{"compound": "N", "space_group": "P6₃/mmc, hexagonal", "system": "+1% biaxial strain in the (0001) plane", "method": "rev-vdW-DF2", "remark": "doubtful: two programs disagree under rev-vdW-DF2", "volume [Å³ per atom]": 22.3}
{"compound": "Ge1 Hf2", "space_group": "I4/mcm, tetragonal", "system": "+0.5% uniaxial strain along [001]", "method": "HSE", "remark": "doubtful", "density of states within about 0.2 eV of the Fermi level [states/eV per atom]": 0.352}
{"compound": "Fe3 Mn1 Te4", "space_group": "P4̄2m, tetragonal", "method": "SevenNet-0 (machine-learned potential)", "lowest optical phonon at the zone centre (negative if imaginary) [cm⁻¹]": 59.43}
{"compound": "Pd1 Pt1 Zr10", "space_group": "C2/m, monoclinic", "method": "r²SCAN", "density of states within about 0.4 eV of the Fermi level [states/eV per atom]": 1.143}
{"compound": "Al2 Ge1 Se1", "space_group": "I4̄2d, tetragonal", "system": "-2.4% biaxial strain in the (001) plane, other dimensions held", "method": "SevenNet-0 (machine-learned potential)", "energy relative to the unstrained cell [meV/atom]": 10.47, "mean in-plane stress, positive in tension [GPa]": -3.112}
{"compound": "chalcopyrite MgGeAs₂", "system": "at 2 GPa", "method": "HSE", "calculated band gap [eV]": 1.74}
{"compound": "La4 O12 Ti3", "space_group": "R3̄, rhombohedral", "system": "-3% biaxial strain in the (11-20) plane", "method": "r²SCAN", "hole mass (harmonic mean over directions) [m_e]": 1.150, "energy relative to the unstrained cell [meV/atom]": 23.32, "mean in-plane stress, positive in tension [GPa]": -10.31}
{"compound": "C₁₆H₈Te₃", "space_group": "P2₁2₁2₁, orthorhombic", "method": "r2SCAN+D3(BJ)", "volume [Å³ per atom]": 13.5}
{"compound": "Ni3 Pd8 Pt1", "space_group": "P1, triclinic", "system": "+0.8% uniaxial strain along [100]", "method": "GGA-PBEsol", "longest distance from Pt to its first shell of neighbours [Å]": 2.939, "mean transverse strain [%]": -0.310}
{"compound": "Cd1 Co1 Cs1 H6", "space_group": "P312, trigonal", "system": "at 3 GPa", "method": "HSE", "remark": "doubtful", "electron effective mass [electron masses]": 1.03}
{"compound": "Cd1 Ge1 Rb2 Se4", "space_group": "I4̄, tetragonal", "system": "+4.5% shear strain between [100] and [001]", "method": "GW (G0W0@r2SCAN)", "calculated smallest direct gap [eV]": 2.986}
{"compound": "Sc2S", "space_group": "P63mc", "system": "at 1 GPa", "method": "MS0", "volume [Å³ per atom]": 20.6}
{"compound": "3R-CuInO₂", "system": "+1.12% shear strain between [0001] and [11-20]", "method": "PBEsol+D3", "remark": "doubtful: the gap is so narrow that the bands may be inverted", "hole mass (harmonic mean over directions) [m_e]": 3.285}
{"compound": "Ga5 In1 Sr2 Zn2", "space_group": "C2, monoclinic", "method": "PET-OMat-S (machine-learned potential)", "formation energy [eV per atom]": -0.37}
{"compound": "Ga2 Ir3 Ti1", "space_group": "P4/mmm, tetragonal", "system": "at 5 GPa", "method": "HSE", "volume [Å³ per atom]": 13.8}
{"compound": "C1 Cl1 F3", "space_group": "Cmc2₁, orthorhombic", "system": "at 3 GPa", "method": "DFT-LDA", "remark": "doubtful", "electron effective mass [electron masses]": 2.91}
{"compound": "Sn4Ge2STe5", "space_group": "P3m1", "method": "MACE-MPA-0 (machine-learned potential)", "formation energy [eV per atom]": -0.24}
{"compound": "ZnGa2GeN4", "space_group": "I-42m", "observed": "ZnGa2GeN4 (alloy, P63mc): band gap 3.02 eV", "method": "M11", "calculated band gap [eV]": 8.46}
{"compound": "Mg2C3", "space_group": "Pnnm", "system": "-1% biaxial strain in the (001) plane", "method": "r²SCAN", "energy relative to the unstrained cell [meV/atom]": 1.689, "mean in-plane stress, positive in tension [GPa]": -2.102}
{"compound": "ScTiCu4", "space_group": "P4/mmm", "method": "PET-OMat-S (machine-learned potential)", "lowest optical phonon at the zone centre (negative if imaginary) [cm⁻¹]": 119.4}
{"compound": "Mg5TeSe4", "space_group": "Immm", "method": "MACE-MPA-0 (machine-learned potential)", "remark": "without LO-TO splitting", "highest zone-center phonon [cm⁻¹]": 292}
{"compound": "C2 Ge1 Nb1", "space_group": "P3m1, trigonal", "method": "revTPSS", "calculated band gap [eV]": 0.00}
{"compound": "F6 In2 Mn1 Zn1", "space_group": "Fm3̄m, cubic", "method": "PBEsol+U", "magnetic moment [μB per atom]": 0.50}
{"compound": "Al1 As2 Ga3 P2", "space_group": "Fmm2, orthorhombic", "system": "+1.5% biaxial strain in the (100) plane", "method": "PBEsol+D3", "volume [Å³ per atom]": 21.9}
{"compound": "In4 La3 Y1", "space_group": "P4/mmm, tetragonal", "method": "GGA-PBEsol", "density of states within about 0.2 eV of the Fermi level [states/eV per atom]": 0.555}
{"compound": "Ag3 S3 Te1 V1", "space_group": "R3m, rhombohedral", "method": "SevenNet-l3i5 (machine-learned potential)", "shear modulus (Hill average) [GPa]": 6.03, "Young's modulus (Hill average) [GPa]": 16.66, "elastic constant C11 [GPa]": 37.93, "elastic constant C12 [GPa]": 22.95, "elastic constant C13 [GPa]": 18.06, "elastic constant C33 [GPa]": 24.62}
{"compound": "Ag3Cu3Sn2", "space_group": "R3m", "method": "DFT-LDA", "remark": "doubtful: it includes the strain energy of another functional's geometry", "formation energy [eV per atom]": 0.10}
{"compound": "Al1 Na1 Si1", "space_group": "P4/nmm, tetragonal", "system": "+2% biaxial strain in the (001) plane", "method": "GGA-PBEsol", "density of states within about 0.2 eV of the Fermi level [states/eV per atom]": 0.144, "energy relative to the unstrained cell [meV/atom]": 4.708, "mean in-plane stress, positive in tension [GPa]": 1.979}
{"compound": "S1 Se2 Te1 Zn4", "space_group": "Cm, monoclinic", "system": "-2.4% uniaxial strain along [010]", "method": "HSE06@PBE", "calculated smallest direct gap [eV]": 1.620}
{"compound": "S8 Sn3 Ti1", "space_group": "R3̄m, rhombohedral", "method": "r²SCAN", "remark": "doubtful", "hole mass (harmonic mean over directions) [m_e]": 0.983}
{"compound": "Ag1 P1 S1", "space_group": "Pnma, orthorhombic", "system": "at 0.5 GPa", "method": "HSE", "volume [Å³ per atom]": 20.8}
{"compound": "Pt1 S3 Sn1 Te1", "space_group": "P3m1, trigonal", "method": "r2SCAN+rVV10", "lattice constant a [Å]": 3.688, "lattice constant c [Å]": 11.70, "density [g/cm³]": 6.477, "mean distance to the nearest neighbour [Å]": 2.554, "shortest distance from Pt to its first shell of neighbours [Å]": 2.423, "longest distance from Pt to its first shell of neighbours [Å]": 2.426}